Simulation summary

Calculations on karrooite (Ti₂MgO₅) (Cmcm, no. 63) with vdW-DF3-opt2 yield a calculated band gap E_g of 2.82 eV. As measured, it has a band gap of 3.4 eV (pseudobrookite).
With HSE06 hybrid DFT, we obtain for RbSn2Br5 (I4/mcm) (on the r2SCAN+rVV10 structure) a calculated band gap E_g of 3.03 eV. Experiment gives RbSn2Br5 (I4/mcm) an optical gap of 3.2 eV (powder, optical spectroscopy).
Calculations on VPbO₃Cl (Pnma, no. 62) with HSE06+D3 yield a calculated band gap E_g of 3.28 eV. Experimentally, it has a band gap of 2.25 eV (powder, diffuse reflectance).
With PBE0, we obtain for orthorhombic PdSe₂ (Pbca, no. 61) a calculated band gap E_g of 2.22 eV. Experimentally, it has a band gap of 0.4 eV (powder, resistivity).
Calculations on chalcopyrite CuGaTe2 (I-42d) (on the r2SCAN+rVV10 structure) with DD-RSH-CAM with spin-orbit coupling yield a calculated band gap E_g of 1.47 eV. As measured, it has a band gap of 1.23 eV (chalcopyrite).
Calculations on sillenite Bi₁₂GeO₂₀ with PBE0 yield a calculated band gap E_g of 4.41 eV. In experiments on it, the band gap is 3.25 eV (photoconductivity).
Calculations on spinel Ga₂ZnO₄ (geometry: r2SCAN) with HISS yield a calculated band gap E_g of 5.47 eV.
Calculations on In₂Ag₂GeSe₆ (Cc, no. 9) (based on the r²SCAN-rVV10 crystal structure) with HSE06 hybrid DFT yield a calculated band gap E_g of 1.35 eV. Experiment gives it a band gap of 1.62 eV (100 K, optical absorption edge).
Calculations on Sb₅O₇I (P2₁/c, no. 14) (based on the r²SCAN-rVV10 crystal structure) with PBE0 yield a calculated band gap E_g of 4.25 eV. In the lab, it shows an optical gap of 3.3 eV (2MC, single crystal, 298 K, optical absorption edge).
With G0W0@r²SCAN, we obtain for IrS₂ (Pnma, no. 62) (geometry: r2SCAN) a calculated band gap E_g of 1.02 eV. In the lab, it shows an optical gap of 0.9 eV (298 K).
With GLLB-SC, we obtain for SnGa₄S₇ (Pc, no. 7) (geometry: r2SCAN) a calculated band gap E_g of 3.65 eV. Experimentally, it has a band gap of 3.1 eV.
With HSE06 hybrid DFT, we obtain for defect chalcopyrite In₂HgSe₄ a calculated band gap E_g of 1.50 eV. In the lab, it shows a band gap of 1.58 eV (experimental column of Table 2).
With GGA-PBEsol, we obtain for InO₃H₃ (R3̄, no. 148) a calculated band gap E_g of 2.84 eV. As measured, InO3H3 (cubic, Im-3) has a band gap of 4.99 eV (powder, UV-vis diffuse reflectance).
Calculations on Sn₄Ba₈S₁₅ (Pca2₁, no. 29) (based on the r²SCAN-rVV10 crystal structure) with r²SCAN0 yield a calculated band gap E_g of 3.73 eV. Experiment gives it a band gap of 2.31 eV (orthorhombic).
With revPBE, we obtain for OsO₄ (C2/c, no. 15) (remark: it relaxed far from the starting structure) a calculated band gap E_g of 3.78 eV.
Calculations on SnF₄ (I4/mmm, no. 139) with HSE06 hybrid DFT yield a calculated band gap E_g of 5.74 eV.
With HISS, we obtain for SnCs₂P₂Se₆ (P2₁/c, no. 14) (based on the r²SCAN-rVV10 crystal structure) a calculated band gap E_g of 3.04 eV. Measurements on it find a band gap of 2.06 eV (monoclinic).
Calculations on YbCl2 (Pbca) with HSE06+D3 yield a calculated band gap E_g of 3.55 eV.
Calculations on Y₂C electride with r²SCANh yield a calculated band gap E_g of 0.00 eV. Experiment gives it a band gap of 0 eV (metallic, no gap).
Calculations on eulytite-type Bi₄Ge₃O₁₂ (geometry: r2SCAN) with G0W0@HSE06 yield a calculated band gap E_g of 5.99 eV. Measurements on it find a band gap of 4.1 eV (eulytite, 298 K, approximate value).
With HSE06 with spin-orbit coupling, we obtain for BiTl₂P₂S₇ (C2/c, no. 15) (based on the r²SCAN-rVV10 crystal structure) a calculated band gap E_g of 2.20 eV.
Calculations on Cs2KMnF6 (Fm-3m) with HSE06+D3 yield a calculated band gap E_g of 3.66 eV.
Calculations on rock-salt BaS (based on the r²SCAN-rVV10 crystal structure) with QSGW yield a calculated band gap E_g of 4.59 eV. As measured, it has a band gap of 3.8 eV (rock salt, indirect).
With HSE06 hybrid DFT, we obtain for MnBaO₃ (P6₃mc, no. 186) a calculated band gap E_g of 3.97 eV.
With mBJ, we obtain for Nb₂Cs₃AsSe₁₁ (Cc, no. 9) (based on the r²SCAN-rVV10 crystal structure) a calculated band gap E_g of 1.58 eV.
With mTASK, we obtain for Ga₄Pb₄GeS₁₂ (P4̄2₁c, no. 114) (geometry: r2SCAN) a calculated band gap E_g of 3.74 eV. Experiment gives it a band gap of 2.35 eV (optical spectrum).
With HSE06, corrected for spin-orbit coupling, we obtain for SnBaS₂ (P2₁/c, no. 14) a calculated band gap E_g of 2.23 eV. Experimentally, it has a band gap of 2.4 eV (monoclinic).
With HISS, we obtain for IrSb₃ (Im3̄, no. 204) (geometry: r2SCAN) a calculated band gap E_g of 0.98 eV.
Calculations on CuSr₂O₂Cl₂ (I4/mmm, no. 139) with B3LYP yield a calculated band gap E_g of 2.55 eV. In experiments on it, the optical gap is 2.0 eV (roughly, at the peak of the charge-transfer exciton, at an unstated temperature, from the optical absorption spectrum).
Calculations on HgTlCl₃ (Pnma, no. 62) with r²SCAN0 yield a calculated band gap E_g of 4.87 eV. In experiments on HgTlCl3 (Pnma), the band gap is 2.74 eV (single crystal, 292 K, optical absorption edge).
With HSE06 with spin-orbit coupling, we obtain for Pb₃B₃O₁₀N (Pnma, no. 62) (using the HSE06-relaxed structure) a calculated band gap E_g of 4.32 eV.
With HSEsol, we obtain for Ba2YInSe5 (Cmc21) a calculated band gap E_g of 2.02 eV. Experimentally, Ba2YInSe5 (Cmc21) has a band gap of 2.31 eV (powder, diffuse reflectance).